DFT results

Ti4Rh5Ga (space group No. 123)
functional: DFT-r2SCAN
orbital-resolved DOS at E_F for Ti 3d (eV⁻¹ per Ti atom): 1.31
orbital-resolved DOS at E_F for Rh 4d (eV⁻¹ per Rh atom): 0.66
orbital-resolved DOS at E_F for Ga 4s (eV⁻¹ per Ga atom): 0.13
orbital-resolved DOS at E_F for Ga 4p (eV⁻¹ per Ga atom): 0.23

Li2AcInO4 (space group I-42m)
functional: DFT-HSE06
theoretical E_gap: 4.24 eV

C3H12GaP (space group P21/m)
functional: r²SCAN+rVV10 shifted to the HSE06 gap
long-wavelength index of refraction: 1.68
optical dielectric constant: 2.81
real refractive index (589 nm): 1.70
long-wavelength Δn: 0.040
optical birefringence at 589 nm: 0.046
V-number: 38

Ho3ReB7 (space group No. 63)
functional: DFT-r2SCAN
electronic DOS at the Fermi energy: 0.30 per eV per atom

NaY3SiS7 (space group P63)
functional: DFT-r2SCAN
theoretical E_g^dir: 2.76 eV

InGa2Bi2 (space group No. 127)
functional: r²SCAN+rVV10
imaginary dielectric function ε_2 (interband only) at 0.5 eV: 190
imaginary dielectric function ε_2 (interband only) at 0.75 eV: 149
imaginary dielectric function ε_2 (interband only) at 1 eV: 88
imaginary dielectric function ε_2 (interband only) at 1.25 eV: 75
imaginary dielectric function ε_2 (interband only) at 1.5 eV: 54
imaginary dielectric function ε_2 (interband only) at 2 eV: 35

La4As2TeS (space group No. 74)
functional: r²SCAN+rVV10
number of electrons in occupied 5d states per La atom: 2.0
number of electrons in occupied 4f states per La atom: 0.2
centre of gravity of the occupied La 4f states with respect to the Fermi energy: -2.28 eV
number of electrons in occupied 4s states per As atom: 1.5
centre of gravity of the occupied As 4s states with respect to the Fermi energy: -10.54 eV
number of electrons in occupied 4p states per As atom: 3.7

LaBiO4 (space group No. 88)
functional: DFT-r2SCAN
volume per atom: 15.0 Å³/atom

half-Heusler LiInSi
functional: DFT-r2SCAN
electron effective mass m*: 0.31 m_e

BiNbO4 (space group C2/c)
functional: DFT-HSE06
theoretical E_g^dir: 3.72 eV
theoretical band gap including spin-orbit coupling: 3.07 eV
theoretical min. direct gap (incl. SOC): 3.25 eV
experiment: BiNbO4 (Pnna): band gap = 3.08 eV (powder, diffuse reflectance); BiNbO4 (P-1): optical gap = 3.36 eV (at an unstated temperature, by diffuse reflectance, on a polycrystal)

Zr4CS5 (space group No. 12)
functional: DFT-r2SCAN
number of electrons in occupied 4d states per Zr atom: 2.8
number of electrons in occupied 2p states per C atom: 3.4
centre of gravity of the occupied C 2p states with respect to the Fermi energy: -3.28 eV
number of electrons in occupied 3p states per S atom: 4.6
centre of gravity of the occupied S 3p states with respect to the Fermi energy: -3.55 eV

BaIr2Zn (space group No. 160)
functional: DFT-r2SCAN
Bader volume averaged over Ba sites: 28.7 Å3
Bader volume averaged over Ir sites: 25.0 Å3
Bader volume averaged over Zn sites: 15.7 Å3

Bi17W3O33 (space group No. 1)
functional: r²SCAN+U
E above hull: 53 meV atom⁻¹
ρ_calc: 9.01 g/cc

BaIn6Ga2 (space group P4/mmm)
functional: DFT-r2SCAN
Ga quadrupolar coupling constant C_Q (absolute value): 1.11 MHz
position of the highest-frequency peak in the gallium NQR spectrum: 0.553 MHz

Ca4PtGa3 (space group No. 25)
functional: DFT-r2SCAN
unscreened Drude plasma energy: 3.46 eV
minimum unscreened plasma energy over polarizations: 1.85 eV
lowest plasmon energy ħω_pl: 11.14 eV
plasmonic figure of merit −ε′/ε″ at 633 nm: 0.39
solar absorptance at zero transmittance: 41 %
visible light transmission (VLT) through a 10 nm film: 40 %

LaPdZnAl2 (space group Imm2)
functional: DFT-r2SCAN
mean Bader charge on lanthanum atoms: 1.50 e
mean Bader charge on palladium atoms: -2.01 e
mean Bader charge on zinc atoms: -0.38 e
mean Bader charge on aluminum atoms: 0.44 e

Sr2CuHfSe5 (space group No. 36)
functional: r²SCAN+rVV10
electronic DOS at the Fermi energy: 0.37 per eV per atom

ZrTiFe (space group Imma)
functional: DFT-r2SCAN
hyperbolic bandwidth: 0.00 eV
⟨ε_2^inter⟩ (800–2500 nm): 46

AgVF6 (space group No. 12)
functional: DFT-r2SCAN
nearest-neighbour V–F distance: 1.79 Å
nearest-neighbour Ag–F distance: 2.37 Å

La2FePd3As4 (space group No. 115)
functional: DFT-r2SCAN
ω_p: 2.36 eV
RMS Fermi velocity: 2.83 ×10⁵ m/s
ρλ: 29.8 ×10⁻¹⁶ Ω m²
lowest Drude plasma frequency: 1.60 eV
largest intraband plasma frequency: 2.66 eV
ρ_0λ along the best axis: 25.9 ×10⁻¹⁶ Ω m²

SrCaPd5As2 (space group No. 123)
functional: DFT-r2SCAN
hyperbolic bandwidth: 0.00 eV
⟨ε_2^inter⟩ (800–2500 nm): 31

Na2TlRhCl6 (space group No. 146)
functional: DFT-r2SCAN
r2SCAN E_g w/o SOC: 1.85 eV

Ta5VW4 (space group No. 123)
functional: DFT-r2SCAN
unsigned on-site spin magnetic moment (V, w/ SOC): 1.51 μB

Sr5O4 (space group No. 87)
functional: DFT-r2SCAN
slope of E_g versus pressure: -52.5 meV/GPa
theoretical band-gap deformation potential dE_g/d ln V: 3.52 eV
theoretical volume deformation potential of the minimum direct band gap: 0.43 eV
bulk modulus (K): 66.9 GPa

Rb2LiRuCl6 (space group P-3m1)
functional: r²SCAN+rVV10
electron DOS mass m_de: 9.8 m_e
N_c at room temperature: 7.6e+20 cm⁻³
energy distance to the next-lowest conduction band with the same spin orientation: 1.27 eV
effective mass (holes): 6.2 m_e
valence band DOS mass: 5.5 m_e
valence-band effective DOS at room temperature: 3.3e+20 cm⁻³

LaHfFe10 (space group No. 47)
functional: DFT-r2SCAN
first-neighbor distance r(Fe–Fe): 2.43 Å
nearest-neighbour Hf–Fe distance: 2.83 Å
nearest-neighbour La–Fe distance: 2.95 Å

Li2BaSnTe4 (space group I-42m)
functional: r²SCAN+rVV10
mean Bader charge on lithium atoms: 0.89 e
mean Bader charge on barium atoms: 1.44 e
mean Bader charge on tin atoms: 0.83 e
mean Bader charge on tellurium atoms: -1.01 e

C32H28Co3N6O10 (space group No. 2)
functional: r²SCAN+rVV10
slope of E_g versus pressure: -82.8 meV/GPa
theoretical band-gap deformation potential dE_g/d ln V: 1.76 eV
theoretical volume deformation potential of the minimum direct band gap: 1.28 eV
logarithmic volume derivative of the magnetic moment: -0.05
bulk modulus (K): 21.2 GPa

MoPt2Si3 (space group No. 26)
functional: DFT-r2SCAN
position of the reflectivity dip: 510 nm
reflectance at the dip: 43 %

Ir2ZnB2 (space group No. 139)
functional: DFT-r2SCAN
remark: metallic, and in good metals electrons carry most of the heat
electronic thermal conductivity LσT at room temperature (Wiedemann–Franz): 70 W m-1 K-1
Pugh ratio (K/G): 2.00
longitudinal wave speed c_L: 5.40 km/s
transverse elastic wave velocity v_t: 2.96 km/s
average sound velocity: 3.30 km/s
Debye temperature θ_D: 440 K
minimum lattice thermal conductivity: 1.3 W m-1 K-1

InSI (space group No. 59)
functional: r²SCAN+rVV10
volume per atom: 30.8 Å³/atom

SrCa2Ga6 (space group No. 191)
functional: DFT-r2SCAN
η_Q(Ga): 0.37
Ga quadrupolar coupling constant C_Q (absolute value): 19.6 MHz
position of the highest-frequency peak in the gallium NQR spectrum: 10.0 MHz